## tetragonal lutetium osmium silicide LuOsSi3 in #107
MACE-MPA-0 (machine-learned potential) results
remark: without LO-TO splitting
highest Γ-point phonon frequency: 411 cm⁻¹

## WMoGeSi3 in P4/mmm
PET-OMAD-S (machine-learned potential) results
remark: without LO-TO splitting
highest Γ-point phonon frequency: 419 cm⁻¹

## SnGeSi4 in P3m1
r2SCAN results
remark: without LO-TO splitting
highest Γ-point phonon frequency: 492 cm⁻¹

## cubic Mo-Mn-Al compound MoMn2Al in #225, -3% biaxial strain in the (001) plane
r2SCAN results
remark: doubtful; without LO-TO splitting
highest Γ-point phonon frequency: 329 cm⁻¹

## orthorhombic ordered Ba0.25Ca0.75Se in #65
PBEsol results
remark: without LO-TO splitting
highest Γ-point phonon frequency: 227 cm⁻¹

## monoclinic barium selenide BaSe3 in #12
LDA results
remark: without LO-TO splitting
highest Γ-point phonon frequency: 171 cm⁻¹

## rhombohedral ordered Ge0.3Si0.7 in #160
r2SCAN results
remark: without LO-TO splitting
highest Γ-point phonon frequency: 500 cm⁻¹
measured: Ge0.3Si0.7 (alloy, Fd-3m): highest zone-centre phonon = 499 cm⁻¹ (film, Raman)

## cubic Cs6OTe2 in #225
PBEsol results
remark: without LO-TO splitting
highest Γ-point phonon frequency: 249 cm⁻¹

## orthorhombic lithium rhodium fluoride LiRhF4 in #65, +2.4% uniaxial strain along [010], other dimensions held
r2SCAN results
remark: without LO-TO splitting
highest Γ-point phonon frequency: 569 cm⁻¹

## orthorhombic gallium aluminum nitride GaAl2N3 in #44, -1% biaxial strain in the (001) plane
r2SCAN results
remark: without LO-TO splitting
highest Γ-point phonon frequency: 744 cm⁻¹

## tetragonal SrNbNO2 in #108, +0.5% uniaxial strain along [110]
PBEsol results
remark: without LO-TO splitting
highest Γ-point phonon frequency: 903 cm⁻¹

## orthorhombic B3AlP3As in #38
GFN1-xTB (tight binding) results
remark: without LO-TO splitting
highest Γ-point phonon frequency: 701 cm⁻¹

## rhombohedral lutetium indium gallium nitride LuIn3GaN5 in #160
r2SCAN results
remark: without LO-TO splitting
highest Γ-point phonon frequency: 672 cm⁻¹

## tetragonal Pt-Ni-Ga compound PtNi2Ga3 in #123
PET-OMat-S (machine-learned potential) results
remark: without LO-TO splitting
highest Γ-point phonon frequency: 199 cm⁻¹

## cubic Y-Ru compound YRu in #221
rev-vdW-DF2 results
remark: without LO-TO splitting
highest Γ-point phonon frequency: 164 cm⁻¹

## CaS3 in Aea2
r2SCAN results
remark: without LO-TO splitting
highest Γ-point phonon frequency: 495 cm⁻¹